DFT results

With r2SCAN meta-GGA, we obtain for SnGe (space group P2_1) a calculated widest DOS gap near the Fermi level EF of 0.281 eV and a calculated electronic gap between occupied and empty levels of 0.281 eV.
Calculations on Sb2Se2Te (space group R-3m) with PBEsol+SOC yield a calculated widest DOS gap near the Fermi level EF of 0.243 eV and a calculated electronic gap between occupied and empty levels of 0.243 eV.
Calculations on MgAg2GeS4 (space group I-4) with r2SCAN+rVV10 yield a calculated widest DOS gap near the Fermi level EF of 1.723 eV and a calculated electronic gap between occupied and empty levels of 1.723 eV.
With HSE06 hybrid DFT, we obtain for neutral interstitial O (O(i)) in Ga3AlP2As2 (space group Amm2) (supercell of 32 atoms) a calculated widest DOS gap near the Fermi level EF of 2.030 eV and a calculated electronic gap between occupied and empty levels of 2.030 eV.
Calculations on a neutral Pb vacancy (VPb) (site 1 of 4) in Pb4Sn3S6Se (space group Cm) (supercell of 42 atoms) with r2SCAN meta-GGA yield a calculated widest DOS gap near the Fermi level EF of 0.442 eV and a calculated electronic gap between occupied and empty levels of 0.000 eV.
With PBE0, we obtain for a S-for-F substitution (SF) in Cs3GaF6 (space group R-3) (1 of 24 replaced) a calculated widest DOS gap near the Fermi level EF of 3.392 eV, a calculated electronic gap between occupied and empty levels of 2.851 eV, a net spin magnetization integrated over the cell of 1 μ_B and a largest local magnetic moment (spin contribution) of 0.654 μ_B.
Calculations on a Na-for-Zn substitution (NaZn) in B1 ZnO (1 of 27 replaced) with mBEEF yield a calculated widest DOS gap near the Fermi level EF of 1.763 eV and a calculated electronic gap between occupied and empty levels of 0.000 eV. When undoped ZnO (phase not stated) is measured, the band gap is 3.44 eV (4 K, direct).
Calculations on 2H-ScCuO2 (space group P63/mmc) with rSCAN yield a calculated widest DOS gap near the Fermi level EF of 2.799 eV and a calculated electronic gap between occupied and empty levels of 2.799 eV. Measurements on ScCuO2 (phase not stated) find an optical gap of 3.3 eV.
Calculations on In2SnSe3 (space group P21/m) with DFT (PBEsol) yield a calculated widest DOS gap near the Fermi level EF of 0.317 eV and a calculated electronic gap between occupied and empty levels of 0.317 eV.
With HSE06 hybrid DFT, we obtain for a neutral Hg vacancy (VHg) (site 2 of 2) in PbCd2Hg2Se5 (space group P1) (supercell of 30 atoms) a calculated widest DOS gap near the Fermi level EF of 1.222 eV and a calculated electronic gap between occupied and empty levels of 0.307 eV.
With HISS, we obtain for a S-for-O substitution (SO) (3-fold site) in SrSnO3 (space group Imma) (x_S = 2.78%) a calculated widest DOS gap near the Fermi level EF of 4.096 eV and a calculated electronic gap between occupied and empty levels of 4.096 eV. Experiment gives undoped SrSnO3 (Pnma) a band gap of 4.0 eV (approximate value).
Calculations on K9Ba9Sb8Te (space group P1) (intermediate defect pair) with DFT (PBEsol) yield a calculated widest DOS gap near the Fermi level EF of 0.630 eV and a calculated electronic gap between occupied and empty levels of 0.000 eV.
With DD-PBE0, we obtain for an As-for-Se substitution (AsSe) (next to 2 Ac, 3 Rb and 1 Y) in Rb2AcYSe4 (space group P2/m) (1 of 16 replaced) a calculated widest DOS gap near the Fermi level EF of 1.429 eV, a calculated electronic gap between occupied and empty levels of 1.402 eV, a net spin magnetization integrated over the cell of 1 μ_B and a largest local magnetic moment (spin contribution) of 0.333 μ_B.
Calculations on hexagonal LiO with WC yield a calculated widest DOS gap near the Fermi level EF of 2.077 eV and a calculated electronic gap between occupied and empty levels of 2.077 eV. In experiments on it, the optical gap is 3.0 eV (powder, 295 K, UV/Vis diffuse reflectance).
Calculations on As substituting for N in C2NH8Br (space group P21/m) (1 in 4) with HSE06+D3 yield a calculated widest DOS gap near the Fermi level EF of 5.861 eV and a calculated electronic gap between occupied and empty levels of 5.861 eV.
With HSE06 hybrid DFT, we obtain for a Ge-for-As substitution (GeAs) (next to 2 Al and 2 Ga) in Ga3AlAs2Sb2 (space group Amm2) (x_Ge = 12.5%) a calculated widest DOS gap near the Fermi level EF of 0.532 eV and a calculated electronic gap between occupied and empty levels of 0.000 eV.